[PBEsol] Ti₂Al₂C₃ [C2/m]: mean atomic volume = 11.2 A^3/atom
[PBEsol] TiMo2Cu [P4mm]: mean atomic volume = 14.5 A^3/atom
[PBEsol] Be₃Zn₃S₄Te₂ [P3m1], -1.5% biaxial strain in the (0001) plane: mean atomic volume = 18.9 A^3/atom
[rVV10] Co2AlSi [Fm-3m], no spin: mean atomic volume = 11.1 A^3/atom
[PBEsol] PbMg₂Se₂Te [Immm]: mean atomic volume = 25.2 A^3/atom
[MACE-MPA-0 (machine-learned potential)] Mn2FePtNi2 [P4mm]: mean atomic volume = 13.1 A^3/atom
[AM05] Pt₂SeO [P4/mmm]: mean atomic volume = 15.3 A^3/atom
[PBEsol] MgCdHg₂Se₄ [P4mm]: mean atomic volume = 22.4 A^3/atom
[LDA] CdSnSeTe [Amm2]: mean atomic volume = 26.3 A^3/atom
[r²SCAN] Cs₃Hg₃P₂ [R3̄m]: mean atomic volume = 33.3 A^3/atom
[PBEsol] Fe₂Ni₃Ge [P3̄m1]: mean atomic volume = 11.2 A^3/atom
[PET-OMat-S+D3(BJ) (machine-learned potential)] Cd₅MgTe₅S [Cm]: mean atomic volume = 26.1 A^3/atom
[r²SCAN] Mn₂CoSi [F4̄3m]: mean atomic volume = 12.3 A^3/atom
[r²SCAN] LaScAl2O6 [Imm2], -1.6% biaxial strain in the (001) plane: mean atomic volume = 10.0 A^3/atom
[r²SCAN] Ca₂NbO₄ [I4/mmm]: mean atomic volume = 13.5 A^3/atom
[MACE-MPA-0 (machine-learned potential)] Mo₂RhNi [Pmmn], +1.5% biaxial strain in the (001) plane: mean atomic volume = 14.3 A^3/atom
[PBEsol] B1 cadmium(II) oxide: mean atomic volume = 12.9 A^3/atom; vs measured: volume 12.94 Å³/atom (diffraction)
[PBEsol] rutile VO2 [P42/mnm], +1.2% uniaxial strain along [110]: mean atomic volume = 9.7 A^3/atom; vs measured: unstrained VO2 (P42/mnm): volume 9.77 Å³/atom (diffraction)
[HSE06] vacancy-ordered double perovskite cesium hexabromotellurate: mean atomic volume = 39.2 A^3/atom; vs measured: volume 35.71 Å³/atom (diffraction)
[PBEsol] Hg₂Be₃Se₅ [R3m]: mean atomic volume = 21.3 A^3/atom
[r²SCAN] SrMgSn₂Se₄ [Cmmm], +1.5% biaxial strain in the (100) plane: mean atomic volume = 26.9 A^3/atom
[r²SCAN] RuTi₃Al₄ [P4/mmm]: mean atomic volume = 15.4 A^3/atom
[PET-OMat-S (machine-learned potential)] Ni₅CuGe₂ [R3̄m]: mean atomic volume = 11.6 A^3/atom
[SOGGA] ScRhSnAl4 [P4/mmm], -0.5% biaxial strain in the (100) plane: mean atomic volume = 17.4 A^3/atom
[PBEsol] Ge₂Cd₂STe₃ [P4/mmm]: mean atomic volume = 24.8 A^3/atom
[r²SCAN] BaSrHfS₄ [Cmmm], +0.5% biaxial strain in the (001) plane: mean atomic volume = 26.9 A^3/atom
[PET-OMAD-S (machine-learned potential)] YNiGe2 [Cmcm], +1% biaxial strain in the (010) plane: mean atomic volume = 17.4 A^3/atom
[HSE06] PbAgAsS₄ [I4̄] (remark: doubtful: two programs disagree under PBEsol): mean atomic volume = 29.8 A^3/atom
[r²SCAN+D3(BJ)] gray arsenic, +3% uniaxial strain along [11-20]: mean atomic volume = 21.8 A^3/atom; vs measured: unstrained As (R-3m): volume 21.33 Å³/atom (78 K, diffraction)
[SevenNet-l3i5 (machine-learned potential)] zinc tungstate [I4₁/a]: mean atomic volume = 11.9 A^3/atom; vs measured: ZnWO4 (P2/c): volume 11.07 Å³/atom (293 K, diffraction)
[PBEsol] Hg2SSe [R3m], R3m order with 50% unlike pairs: mean atomic volume = 27.2 A^3/atom
[r²SCAN] InGa₃PSb₃ [Amm2], -3% biaxial strain in the (100) plane: mean atomic volume = 26.9 A^3/atom